PBEsol run on yttrium nickel borocarbide (YNi2B2C) (I4/mmm), (100) surface, 3.5-Å-thick slab finished: surface energy = 2.36 J/m²
PBEsol run on TiGeSb (P4/nmm), (100) surface, 3.7 Å film finished: work function = 4.39 eV
HSE06@PBE run on gallium(III) phosphide (GaP), (110) surface, 9.7-Å-thick slab finished: ionization energy = 5.77 eV; vs experiment: ionisation energy 6.01 eV ((110) face)
PBEsol run on B2NAs (C2/m) finished: shortest distance between two atoms = 1.442 Å
PBE run on InGa4As5 (Imm2) (remark: doubtful) finished: elastic Debye temperature = 300.1 K
PBEsol run on Laves phase CsBi2 (Fd-3m) (remark: doubtful) finished: density of states within about 0.4 eV of the Fermi level = 0.342 states/eV per atom
r2SCAN run on TaW (Cmmm), (100) surface, 6.4 Å film finished: surface energy = 3.82 J/m²
PBEsol run on lithium hexafluorostannate (Li2SnF6) (P-31m), (10-10) surface, 8.7-Å-thick slab (remark: doubtful: it includes the strain energy of another functional's geometry) finished: surface energy = 0.29 J/m²